Computed values

PbCl2 in Fm-3m, cubic | GGA-PBE | Poisson's ratio (Hill): 0.365 | polycrystalline longitudinal elastic wave velocity v_l: 3.155 km/s | transverse sound velocity v_t of the polycrystalline aggregate: 1.455 km/s | Debye temperature derived from elastic moduli: 158.3 K; vs observed: PbCl2 (orthorhombic, Pnma): Poisson's ratio 0.342 (single crystal, 298 K, isotropic Hill average from single-crystal elastic constants, Brillouin scattering), longitudinal speed of sound 2.698 km/s (single crystal, 298 K, isotropic Hill average from single-crystal elastic constants, Brillouin scattering), transverse speed of sound 1.323 km/s (298 K, isotropic Hill average from single-crystal constants, Brillouin scattering elastic constants), Debye temperature 148.7 K (single crystal, 298 K, from elastic constants, isotropic Hill average from single-crystal elastic constants, Brillouin scattering)
Zn2SeTe in P3m1, trigonal, (0001) plane strained biaxially by +3%, remaining dimensions unchanged | GGA-PBEsol | strain energy: 16.11 meV per atom | ⟨σ_∥⟩ (tension positive): 3.503 GPa
Cd2In3GaO8 in R-3m, rhombohedral, (0001)-plane biaxial strain: -0.8% | GGA-PBE | strain energy: 1.738 meV per atom | ⟨σ_∥⟩ (tension positive): -1.979 GPa
hawleyite (CdS), under 3 GPa pressure | Stillinger-Weber (force field) | atomic volume: 24 Å^3/atom; vs observed: CdS (F-43m) at ambient pressure: volume 24.81 Å³/atom (diffraction)
SrMgF4 in Cmc21, orthorhombic, (001)-plane biaxial strain: +2% | GGA-PBE | longest Sr bond length in the first coordination shell: 2.973 Å | lattice strain Δd/d_0 of the (001) planes: -1.882 %
AgBeAs in P63/mmc | GGA-PBEsol (remark: doubtful) | bulk elastic modulus: 110 GPa
MgZnS2 in R-3m, rhombohedral | PET-MAD-S 1.6 (machine-learned potential) | atomic volume: 17 Å^3/atom
Cd5Zn3Te8 in Cm | PET-OMAD-S (machine-learned potential) | formation energy from the elements: -0.4 eV atom⁻¹
SnMo3Te8 in Pmm2, orthorhombic | SCAN | DOS near E_F (about ±0.4 eV): 0.405 states/eV per atom
GaAl2PAs2 in P3m1, -0.75% uniaxial strain along [0001] | GGA-PBE (remark: doubtful) | static dielectric constant κ: 12
Co2Te3 in R-3, rhombohedral | MACE-MPA-0 (machine-learned potential) | bulk elastic modulus: 71 GPa
NiAs-type CrTe | GGA-PBE | magnetic moment: 1.9 μB per atom; vs observed: saturation moment per atom 1.25 μB (0 K)
CrNbS4, 2D form | HSE03 (remark: not the ground state) | magnetic moment: 0.5 μB per atom
WZ InAs | GFN1-xTB (tight binding) | lowest optical phonon frequency at Γ (imaginary shown as negative): 15.26 cm⁻¹
HfMoSe2Te2, sheet | GGA-PBE (remark: doubtful: it includes the strain energy of another functional's geometry) | formation energy from the elements: -0.6 eV atom⁻¹
PbGe7 in Pmm2, orthorhombic, shear strain of +4.5% between the [100] and [010] directions | GFN1-xTB (tight binding) | DOS near E_F (about ±0.2 eV): 0.057 states/eV per atom | strain energy: 3.623 meV per atom | shear stress τ: 0.966 GPa
Tl3AsSe2S in Cm, monoclinic, uniaxial ε_[001] = +1.6%, ε_⊥ = 0 | PET-OMAD-S (machine-learned potential) | strain energy: 0.711 meV per atom | longitudinal stress in uniaxial tension (+) or compression (−): 0.482 GPa
Si2GeSn in P3m1, trigonal, uniaxial ε_[11-20] = +1.6%, ε_⊥ = 0 | DFT-LDA | DOS near E_F (about ±0.2 eV): 0.066 states/eV per atom
MoReS2Se2, 2D form, biaxial strain ε_∥ = +1.6% | GGA-PBEsol | DOS near E_F (about ±0.2 eV): 0.593 states/eV per atom
Ta2N2PCl in Pc, monoclinic, (010)-plane biaxial strain: -2% | PET-MAD-S 1.6 (machine-learned potential) | atomic volume: 14 Å^3/atom
AlB3N4 in C2/m | PBE+D3(BJ) | formation energy from the elements: -0.9 eV atom⁻¹
NiSnSb2 in R3m, rhombohedral | DFT-LDA | formation energy from the elements: 0.2 eV atom⁻¹
Ga4InN5 in R-3m, rhombohedral | MACE-MPA-0 (machine-learned potential) | C44: 91.44 GPa | Poisson's ratio (Hill): 0.278 | polycrystalline longitudinal elastic wave velocity v_l: 6.671 km/s | transverse sound velocity v_t of the polycrystalline aggregate: 3.698 km/s | Debye temperature derived from elastic moduli: 562.9 K
CsCl-type HfCo | GGA-PBE (remark: not the ground state) | avg. Fermi velocity v_F: 3.679 10⁵ m/s | spin polarization ratio near the Fermi energy: -4.40 %